First-principles data

SnC7 [P-43m]
functional: r²SCAN
volume: 8 Å³/atom

GaAl2As2Sb [Imm2]
functional: HSE06
volume: 25 Å³/atom

CsHBr2 [I4/mcm]
functional: WC
volume: 33 Å³/atom

Ag4Ga3 [Fmm2]
functional: r²SCAN
volume: 17 Å³/atom

La2Pd2O5 [P42/m]
functional: PBEsol
volume: 14 Å³/atom
expt.: volume 14.05 Å³/atom (diffraction)

Cu4In4Te3SeS4 [P1]
functional: PET-OMat-S+D3(BJ) (machine-learned potential)
volume: 24 Å³/atom

Zr3AuN [Pm-3m]
functional: PET-OMat-S (machine-learned potential)
volume: 18 Å³/atom

MgZnC2N4 [P2/m]
functional: HSE06
volume: 11 Å³/atom

MgTi4O8 [F-43m]
functional: PBEsol
volume: 11 Å³/atom

Rb2AsSnH [P21/m]
functional: PBEsol
volume: 31 Å³/atom

Au3Ag6In2 [C2/m]
functional: PBEsol
volume: 17 Å³/atom

In3GaTe3S [Cm]
functional: MACE-MPA-0+D3(BJ) (machine-learned potential)
volume: 32 Å³/atom